Simulation summary

aluminum nitride, (001)-cut slab, about 10 Å thick by PBEsol → IP 4.85 eV
(11-20)-oriented CGe2Si surface (space group #156), 7.1 Å film by PBE → IP 4.40 eV
(0001)-oriented phenacite-type germanium nitride surface, 4.6 Å film by LDA → IP 6.39 eV
HfVSi4 (space group Amm2), (010) surface, 7.1 Å film by PBE → IP 4.57 eV
(110)-oriented zinc-blende ZnS surface (space group #216), 5.7 Å film by HSE06+D3(BJ) → IP 6.68 eV; vs experiment: ionisation energy 7.5 eV ((110) face, photoemission)
(110)-oriented c-boron phosphide surface, 11.3 Å film by r2SCAN+rVV10 → IP 5.77 eV
(100)-oriented titanium orthosilicate surface (space group #31), 8.4 Å film by r2SCAN → IP 6.52 eV
(110)-oriented ordered Ge0.5Si0.5O2 surface (space group #109), 4.3 Å film by HSE06 → IP 9.95 eV
Si2CGe (space group P3m1), (11-20) surface, 8.6 Å film by PBE → IP 4.47 eV
(100)-oriented As2GaIn2Sb surface (space group #44), 8.6 Å film by PBEsol → IP 4.87 eV
(010)-oriented hafnium silicate surface (space group #65), 13.0 Å film by PBE → IP 7.31 eV
(10-10)-oriented CdPbSSe surface (space group #186), 3.6 Å film by HSE06@PBE → IP 5.59 eV
(11-20)-oriented BeS3Zn2 surface (space group #156), 7.3 Å film by rSCAN → IP 6.54 eV
(11-20)-oriented CdHgSTe surface (space group #160), 8.7 Å film by HSE06 → IP 5.85 eV
MoSTe (space group R3m), sheet, 2 layers by r2SCAN (remark: doubtful) → IP 3.37 eV
(10-11)-oriented carbon surface (space group #148), 13.4 Å film, hydrogen-capped by PBE → IP 3.98 eV